{"formula": "NbSe2", "sg": "P6_3/mmc, hexagonal", "case": "nanosheet, 3L", "xc": "PBE+D3(BJ)", "work function [eV]": 5.58, "experiment": "NbSe2 (P63/mmc): work function 5.9 eV"}
{"formula": "Ga2NAs", "sg": "P3m1, trigonal", "xc": "DFT (r2SCAN)", "lattice constant a [Å]": 3.587, "lattice constant c [Å]": 6.009, "density [g/cm³]": 5.665, "mean distance to the nearest neighbour [Å]": 2.095, "shortest distance between two atoms [Å]": 1.955}
{"formula": "HfZrS4", "sg": "P-3m1, trigonal", "case": "arsenic dopant on a sulfur site (next to 3 Hf), (0001)-oriented, in-plane biaxial strain of +1.5%, 1 of 16 sites doped", "xc": "DFT (PBE)", "remark": "doubtful: it includes the strain energy of another functional's geometry", "substitution energy [eV]": 2.78}
{"formula": "CdSn5O6", "sg": "Pmm2", "xc": "PBE+D3(BJ)", "volume [Å³ per atom]": 17.1}
{"formula": "HfVO4", "sg": "P2_1, monoclinic", "xc": "vdW-DF-cx", "largest spin moment on one atom [μB]": 0.989}
{"formula": "B1 TaC(110) surface", "case": "11.1 Å slab", "xc": "DFT (PBEsol)", "remark": "doubtful: it includes the strain energy of another functional's geometry", "surface energy [J/m²]": 3.60, "experiment": "TaC (phase not stated): mean surface energy 1.29 J/m² (1373 K)"}
{"formula": "AlNbN2Br2", "sg": "Pm, monoclinic", "case": "nanosheet, 2L", "xc": "DFT (LDA)", "remark": "doubtful", "electron affinity [eV]": 4.86}
{"formula": "WNbSi4", "case": "(001) film, about 12 Å thick", "xc": "DFT (PBEsol)", "lattice constant a [Å]": 4.568, "mean distance to the nearest neighbour [Å]": 2.555, "height between the outermost atoms [Å]": 10.34}
{"formula": "Cu5AuSn2", "sg": "Amm2, orthorhombic", "xc": "DFT (PBE)", "density of states within about 0.4 eV of the Fermi level [states/eV per atom]": 0.283}
{"formula": "Na2H6SeSO10", "sg": "P1, triclinic", "case": "lead dopant on a sodium site (site 1 of 2), site fraction 1/4", "xc": "DFT (LDA)", "net spin moment of the cell [μB]": 1, "largest spin moment on one atom [μB]": 0.312}
{"formula": "akimotoite (MgSiO3)", "sg": "R-3, rhombohedral", "case": "(0001) face, 13.7 Å slab", "xc": "DFT (PBE)", "mean distance to the nearest neighbour [Å]": 1.825, "distance between the film's outermost nuclei [Å]": 12.02, "shortest distance between two atoms [Å]": 1.760}
{"formula": "AgCuS(010) surface", "sg": "Cmcm, orthorhombic", "case": "13.5 Å slab", "xc": "revPBE+D3(BJ)", "electron affinity [eV]": 4.36}
{"formula": "WMo2ReS8", "sg": "Pmm2, orthorhombic", "case": "neutral native tungsten interstitial, 24-atom supercell", "xc": "GFN1-xTB (tight binding)", "remark": "doubtful: the cells may differ in a second way, such as a distortion that only some of them made, so their differences needn't come from the stated change", "density of states within about 0.4 eV of the Fermi level [states/eV per atom]": 0.191}
{"formula": "PtFeCoNi5", "sg": "Immm", "xc": "revPBE", "remark": "doubtful: it includes the strain energy of another functional's geometry", "energy of mixing from PtFeNi6 and PtFeCo6 in the Fm-3m structure [meV/atom]": 2.808}
{"formula": "MnPd2Li", "sg": "Fm-3m, cubic", "case": "bismuth dopant on a lithium site, site fraction 1/8", "xc": "DFT (PBEsol)", "remark": "doubtful", "net spin moment of the cell [μB]": 35.31}
{"formula": "NbS2", "case": "nanosheet", "xc": "PW91", "work function [eV]": 5.29}
{"formula": "RhPb2(101) surface", "sg": "I4/mcm, tetragonal", "case": "8.8 Å slab", "xc": "PET-OMat-S (machine-learned potential)", "surface energy [J/m²]": 0.53}
{"formula": "Li4V2MoWO8", "sg": "P-1, triclinic", "xc": "DFT (PBEsol)", "density of states within about 0.4 eV of the Fermi level [states/eV per atom]": 0.371, "energy of mixing from Li2VMoO4 and Li2VWO4 in the C2/m structure [meV/atom]": -1.942}
{"formula": "SnGe2SiO8", "sg": "Pmmm, orthorhombic", "xc": "DFT (r2SCAN)", "volume [Å³ per atom]": 9.7}
{"formula": "HfZrS2Se2", "sg": "Cm", "case": "sheet, 2 layers", "xc": "DFT (LDA)", "remark": "doubtful", "electron affinity [eV]": 5.51}
{"formula": "ScInN2", "sg": "R-3m", "case": "(11-20) surface, 6.6 Å film", "xc": "DFT (PBE)", "surface energy [J/m²]": 1.83}
{"formula": "Tl3Br2I", "sg": "P-6m2, hexagonal", "case": "neutral thallium vacancy (next to 3 Br and 3 I), 24-atom supercell", "xc": "RPBE", "remark": "doubtful", "net spin moment of the cell [μB]": 0.369, "largest spin moment on one atom [μB]": 0.048}
{"formula": "Al5P4As", "sg": "R3m, rhombohedral", "case": "neutral aluminum vacancy (site 2 of 5), 70 atoms per supercell, pure elements as reference", "xc": "DFT (PBE)", "formation energy [eV]": 4.05}
{"formula": "W2CoAl5", "sg": "P4/mmm", "xc": "DFT (PBEsol)", "lattice constant a [Å]": 3.736, "lattice constant c [Å]": 8.175}
{"formula": "CoPd2Ni", "sg": "Pmm2, orthorhombic", "xc": "DFT (PBEsol)", "lattice constant a [Å]": 2.637, "lattice constant b [Å]": 3.605, "lattice constant c [Å]": 5.335, "density [g/cm³]": 10.82, "mean distance to the nearest neighbour [Å]": 2.504, "shortest distance between two atoms [Å]": 2.500}
{"formula": "CoTi", "case": "film with its surfaces parallel to the (110) planes, thickness ≈ 8 Å, Al substituted for the outermost Ti", "xc": "DFT (LDA)", "density of states within about 0.2 eV of the Fermi level [states/eV per atom]": 0.935, "largest spin moment on one atom [μB]": 0.000}
{"formula": "WMo4", "sg": "Fmmm", "case": "(010) surface, 6.7 Å film", "xc": "DFT (PBEsol)", "density of states within about 0.2 eV of the Fermi level [states/eV per atom]": 0.910}
{"formula": "Sc2AlN3", "sg": "P-3m1", "xc": "PET-OMAD-S+D3(BJ) (machine-learned potential)", "highest zone-centre vibration of the computed cell [cm⁻¹]": 711.8}
{"formula": "TiTaNb2N4", "sg": "P3m1, trigonal", "case": "neutral nitrogen vacancy (next to 3 Nb and 3 Ta), 32-atom supercell", "xc": "DFT (r2SCAN)", "density of states within about 0.4 eV of the Fermi level [states/eV per atom]": 0.336}
{"formula": "GaAl2N3", "sg": "P3m1", "case": "Si substituting for Al (site 2 of 2), 1 in 8", "xc": "DFT (PBE)", "remark": "doubtful", "net spin moment of the cell [μB]": 0.180, "largest spin moment on one atom [μB]": 0.005}
{"formula": "CaZrTa2O8", "sg": "C2, monoclinic", "case": "molybdenum dopant on a tantalum site (site 2 of 2), site fraction 1/4", "xc": "DFT (PBEsol)", "computed widest gap near the Fermi level [eV]": 2.189, "computed gap between filled and empty levels [eV]": 0.137}
{"formula": "TaTi3Si4", "sg": "Pmmm, orthorhombic", "case": "tungsten dopant on a tantalum site, site fraction 1/4", "xc": "revTPSS", "remark": "doubtful: it includes the strain energy of another functional's geometry", "substitution energy [eV]": 0.67}